Simulation summary

ordered Ga0.5Al0.5As0.5Sb0.5 in R3m, No. 160 (+1% [0001] uniaxial strain) was studied in DFT (PBEsol) (remark: without LO-TO splitting), where its highest zone-center phonon frequency equals 322 cm⁻¹. MgPb2TeO6 in P4/mmm, No. 123 (P4/mmm ordering, 33% unlike pairs) was studied in DFT (PBE), where its volume equals 13.5 Å³ per atom. In the lab, MgPb2TeO6 (Fm-3m) shows a volume of 12.72 Å³/atom (diffraction). Within PBE+D3, antifluorite Li2Te in Fm-3m, No. 225 is found to have a volume of 21.9 Å³ per atom. In experiments on it, the volume is 22.93 Å³/atom (diffraction). Within DFT (PBE), NiPt in Pm-3m, No. 221 is found to have a formation energy of -0.02 eV per atom. When NiPt (P4/mmm) is measured, the formation enthalpy is -19 kJ/mol, or -0.096 eV/atom (298 K, calorimetry).